Computed values

fcc Ir in Fm-3m by RPBE => unit cell dimension a 3.886 Å [measured: a = 3.839 Å (fcc, synthetic)]
Li and Hf co-doped wurtzite GaN (8.33% and 16.7% of cation sites, respectively), zero pressure, one Ga₃₆Hf₈Li₄N₄₈ SQS by r2SCAN (remark: not checked against measurements) => a-axis length 3.264 Å, lattice constant c 5.196 Å
wurtzite-type Al₀.₇₅Sc₀.₂₅N with yttrium substituted on 8.33% of the cation sites, (0001) film, ε_xx = ε_yy = 0%, single SQS cell (Al₃₂Sc₁₂Y₄N₄₈) by PBEsol (remark: not checked against measurements) => a-axis length 3.290 Å, lattice constant c 5.014 Å
zinc-blende Al₀.₇₅Sc₀.₂₅N co-doped with 2.08% Mg on the cation sublattice and 2.08% O on the anion sublattice, zero pressure, one Al₃₅Sc₁₂MgN₄₇O SQS by r2SCAN (remark: not checked against measurements) => a-axis length 4.500 Å
zinc blende GaN with substitutional O on 12.5% of anions, charge-compensated by cation vacancies on 4.17% of the cation sublattice, unstrained Ga₄₆N₄₂O₆ supercell by LDA (remark: not checked against measurements) => a-axis length 4.453 Å
polar orthorhombic (Pca21) ZrO2 with Gd on 6.25% of the cation sites, Ge on 3.12% of the cation sites and compensating vacancies on 1.56% of the O sites, stress-free, one quasi-random Zr29Gd2GeO63 cell by LDA (remark: not checked against measurements) => a-axis length 5.207 Å, lattice parameter b 5.040 Å, lattice constant c 5.061 Å
(112̄0)-plane 180° domain wall of wz-Al₀.₉₅₈B₀.₀₄₂N, armchair IDB, one random alloy configuration, 240 sites by r2SCAN+rVV10 => monodomain lattice parameter a 3.083 Å, monodomain lattice parameter c 4.940 Å
Ni2In-type Zr₂Al by r2SCAN => unit cell dimension a 4.901 Å, lattice parameter c 5.932 Å [measured: a = 4.894, c = 5.928 Å (Ni2In type)]
rock-salt GaN doped with 2.08 at.% B (cation basis), zero pressure, one Ga₄₇BN₄₈ SQS by PBEsol (remark: not checked against measurements) => a-axis length 4.226 Å
polar orthorhombic (Pca21) ZrO2 with N on 3.12% of the anion sites and F on 3.12% of the anion sites, stress-free, Zr32O60N2F2 cell by LDA (remark: not checked against measurements) => a-axis length 5.214 Å, lattice parameter b 5.024 Å, lattice constant c 5.047 Å
Ca and Ta co-doped wurtzite AlN (4.17% and 2.08% of cation sites, respectively), zero pressure, one Al₄₅Ca₂TaN₄₈ SQS by r2SCAN+rVV10 (remark: not checked against measurements) => a-axis length 3.140 Å, lattice constant c 5.006 Å
Mg and Ge co-doped wurtzite AlN (25% and 25% of cation sites, respectively), zero pressure, one Al₂₄Mg₁₂Ge₁₂N₄₈ SQS by LDA (remark: not checked against measurements) => a-axis length 3.153 Å, lattice constant c 5.048 Å
wurtzite-type Al₀.₆₇Sc₀.₃₃N with gadolinium substituted on 12.5% of the cation sites, zero pressure, one Al₂₆Sc₁₆Gd₆N₄₈ SQS by PBEsol (remark: not checked against measurements) => a-axis length 3.372 Å, lattice constant c 5.008 Å
rutile TiO2, (001) film clamped to the lattice of WO2, space group I-4, the ideal rutile cell's axes a ≤ b by r2SCAN+rVV10 (remark: not checked against measurements) => unit-cell dimension a 4.887 Å, b 4.887 Å, lattice parameter c 2.876 Å, V per formula unit 34.35 Å^3
CaCu5-type SrCu5 in P6/mmm by PBEsol => unit cell dimension a 5.1629 Å, lattice parameter c 3.9748 Å [measured: a = 5.261, c = 4.058 Å (diffraction)]
A15 Mo₃Si by r2SCAN => unit cell dimension a 4.884 Å [measured: a = 4.89 Å]
rocksalt-phase Al₀.₈₃Sc₀.₁₇N, O on 6.25% of anion sites, compensating cation vacancies on 2.08% of cation sites, zero pressure, one Al₃₉Sc₈N₄₅O₃ SQS by r2SCAN (remark: not checked against measurements) => a-axis length 4.129 Å
layered hexagonal Al₀.₆₇Sc₀.₃₃N with Ti donors on 18.8% of the cation sublattice and compensating metal-site vacancies on 6.25% of it, flat layers imposed, zero pressure, one Al₂₀Sc₁₆Ti₉N₄₈ SQS by r2SCAN (remark: not checked against measurements) => a-axis length 3.476 Å, lattice constant c 4.320 Å
wurtzite GaN with Gd on 33.3% of the cation sites, (0001) film at 0% biaxial strain, one quasi-random Ga32Gd16N48 cell by PBEsol (remark: not checked against measurements) => a-axis length 3.405 Å, lattice constant c 5.346 Å
rutile TiO2 with 1 Zr for Ti in 8 formula units, (101) film clamped to the lattice of SnO2, space group P1, the ideal rutile cell's axes by r2SCAN+rVV10 (remark: not checked against measurements; for one orientation of the dopants) => unit-cell dimension a 4.750 Å, b 4.747 Å, lattice parameter c 2.975 Å, V per formula unit 33.50 Å^3, maximum lattice angle deviation from 90° 2.8 degrees
Lu-doped zinc-blende Al₀.₇₅Sc₀.₂₅N (2.08% of cations replaced), zero pressure, one Al₃₅Sc₁₂LuN₄₈ SQS by r2SCAN+rVV10 (remark: not checked against measurements) => a-axis length 4.505 Å
rock salt AlN with Mg on 25% of the cation sites and Ti on 25% of the cation sites, stress-free, one quasi-random Al24Mg12Ti12N48 cell by PBEsol (remark: not checked against measurements) => a-axis length 4.160 Å
rock salt Al0.75Sc0.25N with compensating vacancies on 4.17% of the cation sites and compensating vacancies on 4.17% of the N sites, zero pressure, one Al₃₄Sc₁₂N₄₆ SQS by PBEsol => a-axis length 4.185 Å
BaPd₄B in Pnma, No. 62, cell setting with b < a < c by r2SCAN => unit cell dimension a 6.139 Å, b 5.643 Å, lattice parameter c 12.065 Å